Simulation summary

## Sr(ClO2)2 in C2
r2SCAN results
volume: 16.3 Å3/atom
experimental value: Sr(ClO2)2 (Ccce): volume = 16.28 Å³/atom (293 K, diffraction)

## hexagonal LaTiGe3 (lanthanum titanium germanide) in P63/mmc
r2SCAN results
volume: 20.4 Å3/atom

## rhombohedral Ba2C6As in R-3m
r2SCAN+rVV10 results
magnetization M: 0.00 μB/atom

## tetragonal silver(I,III) oxide
r2SCAN results
theoretical density: 7.65 g/cm³
E_compound − E_competing phases: -33 meV atom⁻¹
atomisation energy per atom: 3.01 eV atom⁻¹
experimental value: AgO (P21/c): density = 7.4 g/cm³ (pycnometer)